Q: What does DFT-PBEsol give for Ti2Ge (P4/nmm)?
A: The average DOS within approximately ±0.2 eV of the Fermi level is 0.873 states/eV per atom, the Drude plasma energy ħω_p averaged over directions is 3.575 eV, the ab-plane unscreened plasma frequency is 4.043 eV, the Drude ħω_p (c-axis component) is 2.378 eV, the product of resistivity and electron mean free path, averaged over directions is 12.72 10⁻¹⁶ Ω m² and the ab-plane ρ × λ is 10.06 10⁻¹⁶ Ω m².

Task: estimate the SG4 result for rhombohedral RbIBr$_{2}$ (rubidium dibromoiodide) (R$\bar{3}$m, No. 166).
Answer: volume 38 Å^3/atom

Task: estimate the DFT-r2SCAN result for orthorhombic SrZn$_{2}$Si$_{2}$N (Fmmm, No. 69).
Answer: average DOS within approximately ±0.4 eV of the Fermi level 0.190 states/eV per atom and maximum phonon frequency at Γ (simulation cell) 1036 cm^-1

Q: What does DFT-PBEsol give for rhombohedral Ag$_{2}$TlBiCl$_{6}$ (R3, No. 146) ((0001) plane strained biaxially by +3%)?
A: The lowest q = 0 optical phonon frequency ν$_{opt}$ (minus sign if imaginary) is 32.64 cm^-1, the ε$_{∞}$ (isotropic average) is 4.506, the directionally averaged long-wavelength refractive index is 2.123 and the birefringence n$_{∥}$ − n$_{⊥}$ relative to the optic axis is -0.100.

Q: What does DFT-HSE06 give for MgRhCuGa (F-43m)?
A: The average DOS within approximately ±0.2 eV of the Fermi level is 0.354 states/eV per atom, the ⟨v$_{F}$⟩ is 9.131 10⁵ m/s, the arithmetic mean of the Voigt and Reuss shear moduli is 35.19 GPa, the Young's modulus (Voigt–Reuss–Hill average) is 96.80 GPa, the c$_{11}$ is 142.2 GPa and the c$_{12}$ is 122.8 GPa.

Task: estimate the DFT-r2SCAN result for RbMgSbI6 (P312) (at 8 GPa).
Answer: volume 34 Å^3/atom

Q: What does DFT-PBEsol give for rhombohedral KAg$_{2}$AsCl$_{6}$ (R$\bar{3}$, No. 148) (remark: without LO-TO splitting)?
A: The ω$_{max}$(Γ) is 254 cm^-1.

Task: estimate the DFT-r2SCAN result for LiNbO3-type zinc metatitanate ([0001] axis strained uniaxially by -4.5%) (remark: without LO-TO splitting).
Answer: ω$_{max}$(Γ) 792 cm^-1

Task: estimate the DFT-r2SCAN result for monoclinic SrCaSn$_{3}$O$_{8}$ (Cm, No. 8).
Answer: volume 14 Å^3/atom

Task: estimate the DFT-r2SCAN result for tetragonal BaSrCuO$_{2}$Se (I4/mmm, No. 139) ((001) biaxial strain, ε$_{∥}$ = +1.5%, ε$_{⊥}$ = 0) (remark: without LO-TO splitting).
Answer: ω$_{max}$(Γ) 430 cm^-1

Q: What does M05 give for Zn3Se2Te (Pmm2)?
A: The calculated band-gap energy is 2.9 eV.

Q: What does DFT-PBEsol give for rhombohedral ZnSnF$_{6}$ (zinc hexafluorostannate) (R$\bar{3}$, No. 148) ((0001) plane strained biaxially by +3%)?
A: The lowest q = 0 optical phonon frequency ν$_{opt}$ (minus sign if imaginary) is 85.67 cm^-1, the ε$_{∞}$ (isotropic average) is 2.347, the directionally averaged long-wavelength refractive index is 1.532 and the birefringence n$_{∥}$ − n$_{⊥}$ relative to the optic axis is 0.005.

Task: estimate the PBEsol+D3(BJ) result for N2Te3O2 (C2/c).
Answer: calculated band-gap energy 0.0 eV

Task: estimate the HSE12s result for orthorhombic CuSnSb (Pmn2$_{1}$, No. 31).
Answer: average DOS within approximately ±0.2 eV of the Fermi level 0.356 states/eV per atom

Task: estimate the DFT-PBEsol result for orthorhombic YO$_{2}$ (Immm, No. 71) (remark: without LO-TO splitting).
Answer: ω$_{max}$(Γ) 890 cm^-1

Task: estimate the r²SCAN0 result for 4H-silicon carbide (at p = 2.5 GPa).
Answer: calculated band-gap energy 4.1 eV
In the lab, SiC (4H, P63mc) at ambient pressure shows a band gap of 3.2 eV (298 K).

Task: estimate the DFT-HSE06 result for Mg3BN3 (P63/mmc) (-0.75% biaxial strain in the (0001) plane).
Answer: volume 12 Å^3/atom
As measured, unstrained Mg3BN3 (P63/mmc) has a volume of 12.46 Å³/atom (diffraction).

Q: What does EV93 give for tetragonal InBN$_{2}$ (P$\bar{4}$m2, No. 115)?
A: The m$_{e}$* is 0.17 mₑ.

Task: estimate the DFT-PBEsol result for hexagonal La$_{2}$Ni$_{3}$Ga (P$\bar{6}$m2, No. 187).
Answer: volume 20 Å^3/atom

Q: What does DFT-r2SCAN give for rhombohedral ordered RhBiSe$_{0.75}$S$_{0.25}$ (R3, No. 146) ([11$\bar{2}$0] axis strained uniaxially by +0.8%) (remark: without LO-TO splitting)?
A: The ω$_{max}$(Γ) is 290 cm^-1.

Q: What does PBEsol+D3(BJ) give for tetragonal ordered CsK$_{0.5}$Rb$_{0.5}$Se (P$\bar{4}$m2, No. 115)?
A: The hole effective mass (harmonic mean over directions) is 1.831 mₑ.

Q: What does BEEF-vdW give for C11b Zr$_{2}$Pd?
A: The average DOS within approximately ±0.2 eV of the Fermi level is 0.765 states/eV per atom and the ⟨v$_{F}$⟩ is 3.750 10⁵ m/s.

Q: What does WC give for hexagonal ZrCu$_{3}$ (P6$_{3}$/mmc, No. 194)?
A: The average DOS within approximately ±0.2 eV of the Fermi level is 0.742 states/eV per atom.

Q: What does HSE12s give for orthorhombic VNbN$_{2}$ (Pmm2, No. 25) (fixed TaNbN$_{2}$ cell)?
A: The calculated band-gap energy is 0.0 eV.